DFT results

* Ga3 Si5 Te8 Zr8 (#115): r2SCAN atomic volume 26.9 A^3/atom
* monoclinic AgO: r2SCAN atomic volume 13.5 A^3/atom; vs observed: volume = 13.25 Å³/atom (diffraction)
* B2 O7 Ti2 (#15): r2SCAN atomic volume 8.8 A^3/atom
* Lu3TaO7 (P-1): r2SCAN atomic volume 12.7 A^3/atom
* Au1 Pd1 Tl3 (#156): r2SCAN+rVV10 atomic volume 23.2 A^3/atom
* Hf2TaW3 (R-3m): r2SCAN atomic volume 18.6 A^3/atom
* Mn2Fe6GeAs7 (Pm): r2SCAN atomic volume 14.6 A^3/atom
* As2 Bi4 S3 (#164): r2SCAN+rVV10 atomic volume 26.4 A^3/atom